DFT results

| crystal | symmetry | case | experimental value | functional | remark | result |
|---|---|---|---|---|---|---|
| Mo<sub>2</sub>SSe<sub>2</sub>Te | P3m1 | - | - | rev-vdW-DF2 | - | volume 20.8 A^3/atom |
| InP | - | -1% uniaxial strain parallel to [110] | unstrained InP (zinc blende, F-43m): highest zone-centre phonon 305 cm⁻¹ (single crystal, 300 K, Raman scattering) | SevenNet-0+D3(BJ) (machine-learned potential) | without LO-TO splitting | top zone-centre optical mode 280 cm^-1 |
| CdO | Fm-3m | - | bulk modulus 150 GPa (powder, high-pressure X-ray diffraction) | r2SCAN meta-GGA | - | bulk elastic modulus 150 GPa |
| TaWC2 | P4/mmm | - | - | GGA-PBE | - | D(E) averaged from about 0.2 eV below to about 0.2 eV above E<sub>F</sub> 0.406 states/eV per atom; Fermi-surface average of v<sub>F</sub> 8.293 10⁵ m/s; G<sub>Hill</sub> 203.7 GPa; Young's modulus E in the Hill approximation 510.4 GPa; C11 598.2 GPa; C12 269.6 GPa |
| Hf3Ru2CoAs3 | Amm2 | +1.5% biaxial strain in the (001) plane, other dimensions held | - | MACE-MPA-0 (machine-learned potential) | - | energy difference ΔE with respect to the unstrained lattice 10.11 meV atom⁻¹; half-trace of the in-plane stress tensor (compression negative) 6.476 GPa |
| K4Sb2O5 | Amm2 | -1.2% uniaxial strain along [001] | - | GGA-PBE | - | longest K bond length in the first coordination shell 2.938 Å; ⟨ε<sub>⊥</sub>⟩ 0.215 % |
| Al<sub>4</sub>Se<sub>3</sub>S | P3m1 | - | - | r2SCAN+D4 | - | volume 24.2 A^3/atom |
| MgZrTa<sub>2</sub>O<sub>8</sub> | Cm | +1% (001) biaxial strain | - | PET-OMAD-S+D3(BJ) (machine-learned potential) | - | energy difference ΔE with respect to the unstrained lattice 2.070 meV atom⁻¹; half-trace of the in-plane stress tensor (compression negative) 2.696 GPa |